First-principles data

formula & symmetry & system & method & remark & result & measured \\
\hline
TiNbSi2As2 & P4mm & neutral Si vacancy, 24-atom cell & rev-vdW-DF2 & - & N(E) within ~0.4 eV of E$_F$ 0.386 states/eV per atom & - \\
paramelaconite (Cu$_4$O$_3$) & - & C$_{O}$ (site 1 of 2), 1/12 substitution & DFT (r2SCAN) & - & N(E) within ~0.4 eV of E$_F$ 0.158 states/eV per atom; spin polarization near the Fermi level -22.91 %; net spin magnetic moment per cell 3.99 Bohr magnetons; maximum site-projected spin moment 0.595 Bohr magnetons & - \\
D022 NbAl3 & I4/mmm & Sc substituting for Nb, 20% Sc & hybrid DFT (HSE06) & - & N(E) within ~0.4 eV of E$_F$ 0.239 states/eV per atom & - \\
SnGeIn$_4$Se$_8$ & R3m & - & mBEEF & - & N(E) within ~0.4 eV of E$_F$ 0.223 states/eV per atom & - \\
FeAl & Pm-3m & - & BLYP & - & N(E) within ~0.4 eV of E$_F$ 1.394 states/eV per atom; maximum site-projected spin moment 0.000 Bohr magnetons & ordered moment 0 μB (for Fe) \\
ZrCuGa & Imm2 & - & hybrid DFT (HSE06) & - & N(E) within ~0.4 eV of E$_F$ 0.491 states/eV per atom & - \\
V$_3$Ni & Pm-3n & - & r2SCAN+rVV10 & - & N(E) within ~0.4 eV of E$_F$ 1.273 states/eV per atom & - \\
Ca$_2$IrPt$_3$Si$_4$ & P-4m2 & neutral Va$_{Ca}$, simulation box of 30 atoms & HISS & - & N(E) within ~0.4 eV of E$_F$ 0.271 states/eV per atom & - \\
IrRh$_2$Al$_8$ & P1 & neutral Rh$_{Al}$ (site 2 of 8), simulation box of 33 atoms & hybrid DFT (HSE06) & - & N(E) within ~0.4 eV of E$_F$ 0.241 states/eV per atom & - \\
Co$_4$Pt$_5$Zn & P4/mmm & Fe$_{Pt}$ (site 1 of 3), 20% Fe doping & DFT (r2SCAN) & - & N(E) within ~0.4 eV of E$_F$ 0.596 states/eV per atom; spin polarization near the Fermi level -55.64 %; net spin magnetic moment per cell 11.84 Bohr magnetons; maximum site-projected spin moment 2.862 Bohr magnetons & - \\
Ti3Cu2Al & P4/mmm & neutral Al vacancy, 24-atom cell & TPSS & - & N(E) within ~0.4 eV of E$_F$ 1.241 states/eV per atom & - \\
La$_2$Zn$_4$Ga$_3$Sn & P-4m2 & neutral Va$_{Zn}$ (site 3 of 3), simulation box of 30 atoms & DFT (LDA) & - & N(E) within ~0.4 eV of E$_F$ 0.310 states/eV per atom & - \\
Ti$_8$AgPdZn$_2$ & I4/mmm & - & SCAN+rVV10 & - & N(E) within ~0.4 eV of E$_F$ 0.666 states/eV per atom & - \\
Ba$_2$Pt$_3$Zn$_6$ & P31m & neutral Va$_{Zn}$ (8-fold site), simulation box of 33 atoms & DFT (r2SCAN) & - & N(E) within ~0.4 eV of E$_F$ 0.358 states/eV per atom & - \\
Mg$_2$Pt$_3$Pd$_8$ & P-1 & - & hybrid DFT (HSE06) & - & N(E) within ~0.4 eV of E$_F$ 0.761 states/eV per atom & - \\
CaMg$_3$Al$_8$ & P3m1 & - & HSE12s & - & N(E) within ~0.4 eV of E$_F$ 0.384 states/eV per atom & - \\
Ca5Sb3 & P63/mcm & Bi substituting for Sb, 1 in 12 & HSE12s & - & N(E) within ~0.4 eV of E$_F$ 0.235 states/eV per atom & - \\
Y$_2$Pd$_3$AgAl$_4$ & C222 & - & DFT (r2SCAN) & - & N(E) within ~0.4 eV of E$_F$ 0.563 states/eV per atom & - \\
MgRh$_2$Si & Cmcm & neutral Va$_{Si}$, simulation box of 24 atoms & DFT (r2SCAN) & - & N(E) within ~0.4 eV of E$_F$ 0.558 states/eV per atom & - \\
BaZnIn$_6$ & P4/mmm & neutral Va$_{In}$ (next to 5 In), simulation box of 32 atoms & r2SCAN+rVV10 & - & N(E) within ~0.4 eV of E$_F$ 0.292 states/eV per atom & - \\
Ag$_{25}$Ge$_2$ & Immm & closely spaced impurity pair & OFR2 & doubtful & N(E) within ~0.4 eV of E$_F$ 0.240 states/eV per atom & - \\
trigonal BaSi2 & P-3m1 & Ta substituting for Ba, 11.1% Ta & DFT (r2SCAN) & - & N(E) within ~0.4 eV of E$_F$ 0.407 states/eV per atom & - \\
TaNi$_6$Zn & P-6m2 & - & hybrid DFT (HSE06) & doubtful: the average over energy may be far from the value at the Fermi level itself, and can even change the other way & N(E) within ~0.4 eV of E$_F$ 0.336 states/eV per atom & - \\
Ta$_2$NbIr & P4$_2$/mmc & Pt$_{Ir}$, 1/8 substitution & DFT (r2SCAN) & - & N(E) within ~0.4 eV of E$_F$ 0.619 states/eV per atom & - \\
Nb$_2$TiMoC$_4$ & I-4m2 & - & r2SCAN+rVV10 & - & N(E) within ~0.4 eV of E$_F$ 0.407 states/eV per atom & - \\
MoReS3Te & Pm & - & r2SCAN+rVV10 & - & N(E) within ~0.4 eV of E$_F$ 0.408 states/eV per atom & - \\
La$_2$Pd$_3$AuP$_4$ & P-4m2 & neutral Au$_{Pd}$ (4-fold site), simulation box of 40 atoms & vdW-DF3-opt2 & - & N(E) within ~0.4 eV of E$_F$ 0.343 states/eV per atom & - \\
Sc$_2$SbSe & Pnma & Mo$_{Sb}$, 1/8 substitution & DFT (r2SCAN) & - & N(E) within ~0.4 eV of E$_F$ 0.459 states/eV per atom & - \\
Cr2Rh & Fd-3m & Ni substituting for Cr, 1 in 16 & DFT (r2SCAN) & - & N(E) within ~0.4 eV of E$_F$ 0.861 states/eV per atom & - \\
Cu3Au-type Pt$_3$In & - & Bi$_{In}$, 1/8 substitution & DFT-PBEsol & - & N(E) within ~0.4 eV of E$_F$ 0.625 states/eV per atom & - \\
ZrTaCo$_4$ & F-43m & neutral Va$_{Co}$, simulation box of 24 atoms & DFT (r2SCAN) & - & N(E) within ~0.4 eV of E$_F$ 1.063 states/eV per atom; spin polarization near the Fermi level -10.49 %; net spin magnetic moment per cell 17.09 Bohr magnetons; maximum site-projected spin moment 1.519 Bohr magnetons & - \\
MgIn$_2$P$_2$ & P6$_3$/mmc & Si$_{P}$, 1/16 substitution & optB88-vdW & - & N(E) within ~0.4 eV of E$_F$ 0.153 states/eV per atom & - \\